{"formula": "KCuZrSe3", "sg": "Cmmm", "xc": "HSE06", "calculated least direct gap [eV]": 0.93, "density [g/cm³]": 4.77, "energy above competing phases [meV/atom]": 9, "experimental value": "KCuZrSe3 (Cmcm): band gap 0.9 eV (powder, diffuse reflectance)"}
{"formula": "K4ZnBi2", "sg": "R-3m, #166", "xc": "HSE06", "calculated least direct gap [eV]": 1.02}